r²SCAN+rVV10 with independent particles and HSE06's gap, at long wavelengths predicts that NaCuS (Cmcm, no. 63) has a long-wavelength birefringence in the independent-particle approximation of 0.858 and a zero-frequency IPA refractive index n(0) of 2.32.

r²SCAN+rVV10, from the optical spectrum gives Ba3Pt2Zn2As4 (P-3m1) a plasma frequency of the conduction electrons of 3.26 eV.

DFT-r2SCAN gives LaThBe4B4 (P4/mmm) a V/N of 11.9 Å³/atom.

DFT-r2SCAN gives elpasolite Cs2KInF6 (Fm-3m) a theoretical density of 4.46 g/cm3, a formation energy with respect to competing phases of -39 meV atom⁻¹ and a cohesion energy of 4.01 eV/atom.

DD-r²SCANH with spin-orbit coupling gives wolframite InTaO4 (P2/c) a difference between the lowest direct and fundamental band gaps (E_dir − Eg) in DD-r2SCANH of 0.19 eV.

DFT-r2SCAN gives Na2ZnSiO4 (Pc, no. 7) a V/N of 12.5 Å³/atom. In the lab, Na2ZnSiO4 (Pc) shows a volume of 12.51 Å³/atom (diffraction).

r²SCAN, averaged at 300 K gives Ac2O2Te (I4/mmm, no. 139) an average hole effective mass of 0.63 m_0.

DFT-r2SCAN predicts that TmPS (Pnma, no. 62) has a theoretical density of 6.75 g/cm3 and a formation energy with respect to competing phases of -34 meV atom⁻¹.

DFT-r2SCAN gives YRh3H (Pm-3m, no. 221) a net spin moment of 0.00 μB/atom.

DFT-r2SCAN gives HfVH3 (P4/nmm, no. 129) a frequency of the highest optical mode at q = 0 neglecting LO–TO splitting of 1370 cm^-1, a minimum optical vibrational frequency of 97 cm^-1 and a vibrational frequency of hydrogen moving in phase with its own copies of 1239 cm^-1.

DFT-r2SCAN predicts that InOBr (Pmmn) (remark: without LO-TO splitting) has a highest phonon wavenumber at q = 0 (without LO–TO splitting) of 619 cm^-1.

isotropic Eliashberg theory in PBEsol predicts that SrPt5 (P6/mmm) has an isotropic Eliashberg Tc of 0.0 K.